Mn4(C2O4)(PO4)2·2H2O (P21/c): theory against experiment

### Volume
| source | value | notes |
|---|---|---|
| r²SCAN+U+rVV10 | 11.43 Å³/atom | calculated |
| lab | 11.57 Å³/atom | 296 K, diffraction |